{"compound": "calcium indium titanium oxide CaIn₂TiO₆", "space_group": "R3, No. 146", "method": "HSE03", "calculated widest gap near the Fermi level [eV]": 4.067, "calculated gap between filled and empty levels [eV]": 4.067}
{"compound": "actinium gallium fluoride AcGaF₆", "space_group": "R-3m, No. 166", "system": "neutral O in an interstitial position, supercell of 24 atoms", "method": "revPBE0", "calculated widest gap near the Fermi level [eV]": 5.444, "calculated gap between filled and empty levels [eV]": 5.444, "net spin moment of the cell [μB]": 2, "largest spin moment on one atom [μB]": 1.639}
{"compound": "ZnCaAsCl", "system": "2D sheet", "method": "DFT (r2SCAN)", "calculated widest gap near the Fermi level [eV]": 1.323, "calculated gap between filled and empty levels [eV]": 1.323}
{"compound": "gallium sulfide GaS", "space_group": "R-3m, No. 166", "system": "S-site Al, site fraction 1/26", "experiment": "GaS (3-layer polytype, R-3m): band gap 2.55 eV (film, room-temperature photoluminescence)", "method": "hybrid DFT (HSE06)", "calculated widest gap near the Fermi level [eV]": 1.222, "calculated gap between filled and empty levels [eV]": 0.000, "net spin moment of the cell [μB]": 1, "largest spin moment on one atom [μB]": 0.152}
{"compound": "calcium yttrium tin oxide CaY₂SnO₆", "space_group": "R3, No. 146", "method": "hybrid DFT (HSE06)", "calculated widest gap near the Fermi level [eV]": 5.325, "calculated gap between filled and empty levels [eV]": 5.325}
{"compound": "Zn₇S₄Te₃", "space_group": "R3m, No. 160", "method": "DFT (r2SCAN)", "calculated widest gap near the Fermi level [eV]": 0.656, "calculated gap between filled and empty levels [eV]": 0.656}
{"compound": "Cd₇Se₅Te₂", "space_group": "I-4m2, No. 119", "system": "neutral Se vacancy (site 3 of 3), supercell of 28 atoms", "method": "hybrid DFT (HSE06)", "calculated widest gap near the Fermi level [eV]": 1.148, "calculated gap between filled and empty levels [eV]": 1.148}
{"compound": "Rb₂TeBr₄I₂", "space_group": "I4/m, No. 87", "system": "neutral I vacancy, supercell of 36 atoms", "method": "HISS", "calculated widest gap near the Fermi level [eV]": 1.672, "calculated gap between filled and empty levels [eV]": 1.672, "net spin moment of the cell [μB]": 1, "largest spin moment on one atom [μB]": 0.361}
{"compound": "MgCd2S3", "space_group": "Immm", "method": "MN12-SX", "calculated widest gap near the Fermi level [eV]": 1.904, "calculated gap between filled and empty levels [eV]": 1.904}
{"compound": "Li2PbSnS2Se2", "space_group": "C2", "system": "O substituting for S, 1 in 8", "method": "DFT (PBEsol)", "calculated widest gap near the Fermi level [eV]": 1.515, "calculated gap between filled and empty levels [eV]": 1.515}
{"compound": "barium magnesium oxide Ba₂MgO₃", "space_group": "C2/c, No. 15", "system": "O-site As (site 1 of 4), site fraction 1/12", "method": "hybrid DFT (HSE06)", "remark": "doubtful: the k-mesh, or the interpolation on it, may be too coarse", "calculated widest gap near the Fermi level [eV]": 2.041, "net spin moment of the cell [μB]": 0.000, "largest spin moment on one atom [μB]": 0.000}
{"compound": "In2Ga2PAs3", "space_group": "Cmm2", "system": "Al substituting for In, 1 in 8", "method": "B1WC", "calculated widest gap near the Fermi level [eV]": 0.994, "calculated gap between filled and empty levels [eV]": 0.994}